DFT results

dicalcium magnesium disilicate (P-42_1m)
functional: DFT-r2SCAN
volume per atom: 12.7 Å³ per atom
measured: volume = 12.82 Å³/atom (348 K, diffraction)

dysprosium iron boride Dy2Fe5B4 (Fmmm)
functional: r2SCAN+DMFT at 600 K with a fixed double counting
relative change in ρ at one-tenth of the assumed scattering rate: 28 %
DMFT power factor in the paramagnetic state at 600 K: 0.0 μW/(cm K²)
electronic contribution to the thermal conductivity of the paramagnetic phase at 600 K (DMFT): 11.9 W/m·K

potassium mercury tin telluride K2HgSnTe4 (I-42m)
functional: DFT-r2SCAN
theoretical electronic band gap: 0.77 eV

calcium gallium phosphide CaGa2P2 (P6_3/mmc), (21-30) facet
functional: r2SCAN+rVV10
surface energy: 1.09 J m-2